First-principles data

cubic magnesium silicide, biaxial ε_∥ = -1%, (111) plane by N12 (remark: without LO-TO splitting) => highest-frequency Γ mode without LO–TO splitting 322 cm⁻¹; vs lab value: unstrained Mg2Si (Fm-3m): highest zone-centre phonon 266.9 cm⁻¹ (300 K, infrared-active TO mode)
Ba2SrAl2O6 in C2/m by GGA-PBEsol => lowest q = 0 optical phonon frequency ν_opt (minus sign if imaginary) 22.28 cm⁻¹
Ag4SeS3 in Pm, No. 6 by r2SCAN-L (remark: doubtful: the cell and its end members may not have kept one structure) => E_mix (ref. AgSe and AgS, both C2/m) 3.658 meV atom⁻¹
CsBe4P3 in P4/mmm, No. 123 by LAK => formation energy -0.42 eV per atom
InGa3P3Sb in P3m1, No. 156 by optPBE-vdW (remark: without LO-TO splitting) => highest-frequency Γ mode without LO–TO splitting 344 cm⁻¹
PbCd2S3 in Imm2, No. 44 by r²SCAN => atomic volume 28.4 A^3/atom
Sn3GeS8 in C2, No. 5 by HSE => calculated VBM–CBM gap 3.14 eV
Na5Ga2 in R-3m, No. 166 by r²SCAN => density ρ 2.380 g cm⁻³, mean NN distance 2.930 Å, a 5.358 Å, length of lattice vector c 21.42 Å, average distance from the Ga site to its 14 nearest neighbors 3.407 Å
Cs2ScAlTe4 in C2, No. 5 by r²SCAN => atomic volume 43.8 A^3/atom
BaCaMgTe3 in Cmcm, No. 63, biaxial ε_∥ = -1.5%, (100) plane by r²SCAN (remark: without LO-TO splitting) => highest-frequency Γ mode without LO–TO splitting 280 cm⁻¹
Au4AgIn in C2/m, No. 12, +0.8% axial strain in the [001] direction by SCAN => density of states within about 0.2 eV of the Fermi energy 0.303 states/eV per atom
Ni2In3 in P-3m1, No. 164, +1.6% axial strain in the [11-20] direction by GGA-PBEsol => density of states within about 0.2 eV of the Fermi energy 0.339 states/eV per atom, ΔE vs. the undeformed cell 1.706 meV atom⁻¹, stress along the uniaxial loading direction (positive for tension) 1.921 GPa
TaMnIrAl in F-43m, No. 216 by GGA-PBEsol => atomic volume 13.9 A^3/atom
Sr2CaRuSe6 in I4/m by GGA-PBEsol (remark: without LO-TO splitting) => highest-frequency Γ mode without LO–TO splitting 266 cm⁻¹
InAl5 in Pmmm, No. 47, in the AgAl5 lattice by AM05 => density of states within about 0.2 eV of the Fermi energy 0.377 states/eV per atom
ZnSnSb2 (zinc tin antimonide) in I-42d, No. 122, biaxial ε_∥ = +3.6%, (001) plane by mBJ (remark: doubtful: so small a gap may close between the k-points) => calculated VBM–CBM gap 0.04 eV; vs lab value: unstrained ZnSnSb2 (chalcopyrite, I-42d): band gap 0.4 eV